DFT results

crystal & space group & system & theory & remark & volume [Å³ per atom] & observed \\
\hline
WZrO$_5$ & P1 & - & MACE-MPA-0 (machine-learned potential) & - & 15.0 & - \\
SnWS$_4$ & P-6m2 & - & rev-vdW-DF2 & - & 20.1 & - \\
SiO2 & Ima2 & - & rigid-ion Morse (force field) & doubtful & 19.0 & SiO2 (P3121): volume = 12.58 Å³/atom (diffraction) \\
NiCoSi$_4$ & R-3m & +2% biaxial strain parallel to (0001) & CHGNet 0.3.0 (machine-learned potential) & - & 13.2 & - \\
Y$_2$PCl$_3$ & P4/mmm & - & MACE-MPA-0 (machine-learned potential) & - & 27.8 & - \\
Ga2YN3 & Immm & - & DFT-r2SCAN & - & 11.3 & - \\
Cr$_5$TaN$_6$ & P-6m2 & 3 GPa & PET-OMAD-S (machine-learned potential) & - & 8.3 & - \\
Zn$_3$CdS$_4$ & P3m1 & -1.2% [1-100] uniaxial strain & DFT-PBEsol & - & 20.4 & - \\
Hg3AsBi & Cmme & - & DFT-PBE & - & 28.9 & - \\
CdCaO$_2$ & P4/mmm & - & MACE-MPA-0 (machine-learned potential) & - & 14.6 & - \\
indium(III) nitride (InN) & F-43m & - & DFT-r2SCAN & - & 15.7 & InN (P63mc): volume = 15.39 Å³/atom (diffraction) \\
cubic calcium zirconium oxide & Pm-3m & - & PET-OMAD-S (machine-learned potential) & - & 13.7 & volume = 12.99 Å³/atom (diffraction) \\
rock-salt vanadium monocarbide & - & - & PET-MAD-S 1.6 (machine-learned potential) & - & 8.9 & volume = 9.14 Å³/atom (diffraction) \\
Ni$_2$LaDyC$_4$ & Amm2 & -1.2% biaxial strain parallel to (001) & SevenNet-l3i5 (machine-learned potential) & - & 12.9 & - \\
SnGeN$_2$ & I-42d & 6 GPa & PET-OMat-S (machine-learned potential) & - & 14.0 & - \\
ZnGaAlO4 & Imma & +2.4% biaxial strain in the (001) plane & SevenNet-l3i5 (machine-learned potential) & - & 10.5 & - \\
Pb$_4$C$_3$Ge & P-4m2 & 2 GPa & DFT-PBE & - & 21.9 & - \\
ScCsTl$_2$F$_6$ & I4/m & - & DFT-r2SCAN & - & 20.2 & - \\
NiCuF$_3$ & R-3c & - & PBE+U & - & 11.7 & - \\
ZnHgS$_2$ & R3m & -2.4% biaxial strain parallel to (11-20) & DFT-PBEsol & - & 21.7 & - \\
PbHfCSn & R3m & - & r2SCAN+rVV10 & - & 23.1 & - \\
Pb$_5$SnC$_4$Ge$_2$ & P3m1 & - & DFT-PBE & - & 22.8 & - \\
Ni$_2$PtCoSi$_4$ & P2$_1$/m & - & GFN1-xTB (tight binding) & doubtful: it relaxed to a cell whose proportions differ from the given one's by over 8% & 14.0 & - \\
ZrHfN$_2$ & P-6m2 & - & DFT-PBEsol & - & 11.6 & - \\
ZnYPO & R-3m & -1.6% biaxial strain parallel to (10-10) & DFT-PBEsol & - & 15.7 & - \\
Al$_2$TaTi & P4/mmm & - & DFT-PBEsol & - & 16.1 & - \\
wurtzite zinc(II) selenide & - & +1% biaxial strain parallel to (0001) & DFT-PBE & - & 24.0 & unstrained ZnSe (P63mc): volume = 22.39 Å³/atom (diffraction) \\
In5AlN6 & Cm & - & DFT-r2SCAN & - & 14.7 & - \\
AlBN$_2$ & P3m1 & -3% biaxial strain parallel to (0001) & DFT-PBE & - & 7.9 & - \\
potassium cobalt trifluoride (KCoF$_3$) & P4/mmm & - & DFT-PBEsol & - & 13.1 & KCoF3 (Pm-3m): volume = 13.49 Å³/atom (diffraction) \\
Ti$_2$LaKO$_6$ & Fm-3m & - & PET-MAD-S 1.6 (machine-learned potential) & - & 11.8 & - \\
ScGaO3 & Cm & - & DFT-PBEsol & - & 11.1 & - \\